First-principles data

AM05 run on HfZrTiN3 (P3m1), neutral Hf vacancy, 24-atom cell finished: DOS near EF (about ±0.4 eV) = 0.311 states/eV per atom
DFT-r2SCAN run on Cd4Zn4Se3Te5 (Pm) finished: directional harmonic mean hole mass ⟨1/mh*⟩⁻¹ = 0.246 mₑ
DFT-PBEsol run on Cd1 O3 Sn1 (C2/m), (001) slab, 7.0 Å thin film finished: specific surface energy = 1.0 J m-2
DFT-PBE run on Al1 Sb1 (F4̄3m) finished: volume = 30 Å3/atom [experiment: volume 28.86 Å³/atom (diffraction)]
DFT-PBE run on ordered NiGe₀.₅Si₀.₅ (P2₁) finished: shortest interatomic distance = 2.347 angstrom
DFT-PBEsol run on 2H-Si₀.₅Ge₀.₅, (112̄0) slab, slab thickness 11.9 Å, H-passivated finished: ionization potential = 4.5 eV
PBE+D3(BJ) run on ordered InTe₀.₂₅Se₀.₂₅S₀.₅ (Cm), two-dimensional (2D) nanosheet, 1 layer thick finished: cleavage energy = 0.3 J m-2
GFN1-xTB (tight binding) run on Ge1 Si11 (P4̄m2) finished: theoretical widest DOS gap near the Fermi level EF = 0.430 eV, theoretical occupied-unoccupied gap = 0.430 eV
PET-OMAD-S (machine-learned potential) run on TaW3C4 (Pm-3m) finished: formation energy = 0.0 eV per atom
PET-OMat-S (machine-learned potential) run on ordered In₀.₆₂₅Ga₀.₁₂₅Al₀.₂₅As (Pm) finished: volume = 27 Å3/atom
DFT-PBEsol run on Zr3C2N (P6322) finished: formation energy = -1.1 eV per atom
DFT-PBE run on Nb2 Pd1 S6, two-dimensional (2D) nanosheet finished: unit-cell edge length a = 3.280 angstrom, b-axis length = 18.27 angstrom, average distance from each atom to its closest neighbor = 2.418 angstrom, thickness between the outermost atoms = 3.669 angstrom, mean bond length at the S site for 3-fold coordination = 2.480 angstrom
DFT-r2SCAN run on NbVMo2S8 (P-6m2), neutral V interstitial, 36-atom cell, from the pure elements (remark: doubtful: it includes the strain energy of another functional's geometry) finished: defect formation energy = -1.6 eV
revPBE run on C1 Ge1 Si2 (R3m), (112̄0) slab, 3.5 Å thin film (remark: doubtful: it includes the strain energy of another functional's geometry) finished: specific surface energy = 0.4 J m-2
DFT-HSE06 run on C1 O4 Si1 (C222₁), (110) slab, 13.5 Å thin film finished: theoretical minimum vertical band gap = 5.082 eV
rVV10 run on W2Ta2S3TeSe4 (P3m1) finished: crystallographic density Dx = 8.114 g/cm3, average distance from each atom to its closest neighbor = 2.566 angstrom, unit-cell edge length a = 3.396 angstrom, c-axis lattice parameter = 26.01 angstrom, mean bond length at the Se site for 3-fold coordination = 2.597 angstrom, mean bond length at the Te site for 3-fold coordination = 2.820 angstrom
DFT-PBEsol run on epsilon-TaN (P6̄2m), (101̄1) slab, 9.7 Å thin film finished: DOS near EF (about ±0.2 eV) = 0.358 states/eV per atom
DFT-PBEsol run on Co1 Ni3 (P6₃/mmc), (0001) slab, 4.0 Å thin film finished: E_vac − EF = 5.2 eV
DFT-r2SCAN run on Ti4CrMoN6 (C2/m) (remark: doubtful: it includes the strain energy of another functional's geometry) finished: ΔE_mix vs. Immm Ti₂CrN₃ and Immm Ti₂MoN₃ = -1.952 meV per atom
DFT-PBE run on magnesite (MgCO3) (R-3c), B substituting for C, 12.5% B finished: unit-cell edge length a = 4.689 angstrom, c-axis lattice parameter = 15.25 angstrom, ⟨d⟩ from the doped site to its 3 NNs = 1.370 angstrom, change in cell volume per atom = 0.626 %
DFT-PBE run on ordered In₀.₅Al₁.₅O₃ (R3), neutral Vac_{Al} (site 2 of 3), 40-atom supercell, referenced to the pure elements finished: defect formation energy = 11.7 eV
DFT-PBEsol run on Ge1 Os1 Ru3 Sn3 (P1) finished: ΔE_mix vs. R3 Ru₄GeSn₃ and R3 Os₄GeSn₃ = -5.573 meV per atom
PET-OMat-S+D3(BJ) (machine-learned potential) run on S2 Se1 (C2), neutral S_{Se}, supercell of 24 atoms, under selenium-rich conditions finished: defect formation energy = -0.1 eV
DFT-PBEsol run on CaMgO4 (P21/c), (001) surface, 10.3 Å film finished: E_vac − E_CBM = 1.5 eV
PBE+D3(BJ) run on Mo1 Se4 Ta1 (P6̄m2), Br_{Se} (next to 3 Ta), 1/16 substitution finished: DOS near EF (about ±0.4 eV) = 0.251 states/eV per atom
SevenNet-l3i5 (machine-learned potential) run on NaTi2O4 (Fd-3m) finished: formation energy = -2.7 eV per atom
DFT-PBE run on ordered PdTe₀.₅S₁.₅ (P2₁) finished: shortest interatomic distance = 2.400 angstrom
DFT-PBE run on Al (Fm3̄m) finished: DOS near EF (about ±0.4 eV) = 0.395 states/eV per atom
DFT (LDA) run on Mo3S4Te2, neutral S vacancy (site 1 of 4) in a sheet, 27-atom cell (remark: doubtful) finished: ionization potential = 4.9 eV
PW91 run on B2 N1 P1 (R3m), (112̄0) slab, 13.0 Å thin film (remark: doubtful: it includes the strain energy of another functional's geometry) finished: specific surface energy = 0.4 J m-2
DFT-PBE run on Li3Ag (P63/mmc), Mg substituting for Li, 1 in 18 finished: DOS near EF (about ±0.4 eV) = 0.337 states/eV per atom
r2SCAN+rVV10 run on Mo1 N2 Ru1 (P6₃/mmc) finished: DOS near EF (about ±0.2 eV) = 0.722 states/eV per atom